{"formula": "Al7Ge2Si7", "sg": "P3m1", "case": "on the lattice of Sn7Ge2Si7", "xc": "r²SCAN+rVV10", "DOS within ~0.4 eV of E_F [states/eV per atom]": 0.489}
{"formula": "VWS2Se2", "case": "two-dimensional crystal, lattice fixed to that of NbWS2Se2", "xc": "PBE", "work function φ [eV]": 5.57}
{"formula": "trigonal CdMn3Se4", "sg": "P3m1", "case": "ε_biax = +0.8% in the (0001) plane", "xc": "PBE", "volume per atom [Å³ per atom]": 27.1}
{"formula": "tetragonal TiCo2Al2", "sg": "I4/mmm", "xc": "PET-OMat-S (machine-learned potential)", "volume per atom [Å³ per atom]": 13.4}
{"formula": "orthorhombic LiLa4CuO8", "sg": "Cmmm", "xc": "r²SCAN0", "calculated band gap [eV]": 3.65}
{"formula": "trigonal W2MoS6", "sg": "P3m1", "case": "ε_biax = -3% in the (0001) plane", "xc": "r²SCAN+D3(BJ)", "volume per atom [Å³ per atom]": 17.1}
{"formula": "orthorhombic Hf2ZrTi2N5", "sg": "Imm2", "case": "ε_biax = +2% in the (001) plane", "xc": "PBEsol", "volume per atom [Å³ per atom]": 11.0}
{"formula": "orthorhombic indium antimonide (InSb)", "sg": "Pmmn", "case": "uniaxially strained by -3% along [010], zero transverse strain", "xc": "rSCAN", "DOS within ~0.2 eV of E_F [states/eV per atom]": 0.383, "average electron speed at the Fermi level [10⁵ m/s]": 11.63}
{"formula": "Heusler TiNi2Al", "xc": "r2SCAN", "E_f [eV/atom]": -0.64}
{"formula": "monoclinic ScInZn2Al2O8", "sg": "Pm", "case": "pressurized to 3 GPa", "xc": "rev-vdW-DF2", "calculated band gap [eV]": 2.35}
{"formula": "tetragonal V9CoC6", "sg": "I4/m", "xc": "PBE", "volume per atom [Å³ per atom]": 9.3}
{"formula": "hafnium disulfide (HfS2)", "case": "two-dimensional crystal", "xc": "PBEsol", "valence band maximum below the vacuum level [eV]": 6.29}
{"formula": "platinum (Pt)", "xc": "CHGNet 0.3.0 (machine-learned potential)", "volume per atom [Å³ per atom]": 15.7, "expt.": "volume = 15.09 Å³/atom (diffraction)"}
{"formula": "rhombohedral antimony trisulfide (Sb2S3)", "sg": "R-3m", "xc": "SevenNet-l3i5+D3(BJ) (machine-learned potential)", "G_VRH [GPa]": 21.56, "isotropic Young's modulus in the Voigt–Reuss–Hill (VRH) scheme [GPa]": 56.57, "C11 [GPa]": 89.73, "C12 [GPa]": 39.76, "C13 [GPa]": 38.18, "C33 [GPa]": 55.05}
{"formula": "orthorhombic AsNbO4", "sg": "Pnna", "xc": "MACE-MPA-0+D3(BJ) (machine-learned potential)", "largest normal-mode wavenumber at the simulation cell's Brillouin-zone center [cm-1]": 888.1}
{"formula": "TaBGe2", "sg": "P3m1", "xc": "r2SCAN", "E_f [eV/atom]": 0.28}
{"formula": "SnZnS2", "sg": "P-6m2", "xc": "HSE06@PBE", "calculated min. direct gap [eV]": 2.215}
{"formula": "InGe2SbS5", "case": "sheet, +1.2% biaxial strain in its plane", "xc": "r2SCAN", "harmonic average of the effective mass of holes over crystal directions [m0]": 0.777, "total energy per atom referenced to zero strain [meV atom⁻¹]": 2.500, "mean in-plane 2D stress (positive = tensile) [N/m]": 2.303}
{"formula": "CaF2-type cobalt disilicide", "case": "uniaxially strained by +2.4% along [111], zero transverse strain", "xc": "CHGNet 0.3.0 (machine-learned potential)", "remark": "without LO-TO splitting", "top zone-centre optical mode [cm-1]": 247}
{"formula": "hexagonal Ba2Ag2PBi", "sg": "P-6m2", "case": "ε_biax = -0.75% in the (11-20) plane", "xc": "PET-MAD-S 1.6 (machine-learned potential)", "volume per atom [Å³ per atom]": 29.4}
{"formula": "monoclinic PdNi3SiGe3", "sg": "Pm", "xc": "PBEsol", "volume per atom [Å³ per atom]": 13.5}
{"formula": "tetragonal Co4NiAl5", "sg": "P4/m", "case": "(001) plane strained biaxially by -3.6%, remaining dimensions unchanged", "xc": "PBEsol", "magnetic moment [μ_B/atom]": 0.00}
{"formula": "hexagonal SnGe", "sg": "P63mc", "xc": "LDA", "volume per atom [Å³ per atom]": 28.2}
{"formula": "karelianite (vanadium sesquioxide)", "xc": "PBE", "magnetic moment [μ_B/atom]": 0.45}